Calculated properties

- Hg4S3Te (space group P3m1): Stillinger-Weber (force field) volume 26.9 Å³/atom
- FeCoPt2Ni4 (space group C222): PET-OMat-S (machine-learned potential) volume 12.2 Å³/atom
- ZrNiAl (space group P63/mmc): SCAN+rVV10 volume 15.6 Å³/atom
- ScCsTe2 (space group P6_3/mmc, #194): DFT (PBEsol) volume 34.5 Å³/atom
- HgCl (space group I4/mmm): r2SCAN+D3(BJ) volume 27.2 Å³/atom; vs expt.: volume 27.35 Å³/atom (diffraction)
- GaVTa (space group Imma, #74): MACE-MPA-0 (machine-learned potential) volume 15.3 Å³/atom
- SrRhF6 (space group R-3): DFT (PBEsol) (remark: doubtful: two programs disagree under PBEsol) volume 16.7 Å³/atom
- CsYSnCl6 (space group P312), -2.25% biaxial strain in the (0001) plane: DFT (PBEsol) volume 36.3 Å³/atom